At the PBEsol level, δ-hafnium(III) nitride (+2.4% biaxial (001) strain at constant perpendicular cell length) (remark: without LO-TO splitting) shows an ω_max(Γ) of 507 cm^-1. According to PBE, alpha-iron(II) sulphate (↑↓↑↓ spin stacking of (001) planes) has a total magnetic moment per atom of 0.00 μB/atom. According to PBE+D3(BJ), WMo3S5Se3 (P3m1) (biaxial ε∥ = +0.8%, (0001) plane) has a strain energy Es of 1.746 meV atom⁻¹ and a mean biaxial stress (tension positive) of 2.054 GPa. According to rigid-ion Morse (force field), 2H delafossite copper aluminum dioxide (under 5 GPa) has a volume of 9.6 Å³/atom. Experimentally, CuAlO2 (P63/mmc) at ambient pressure has a volume of 9.99 Å³/atom (diffraction).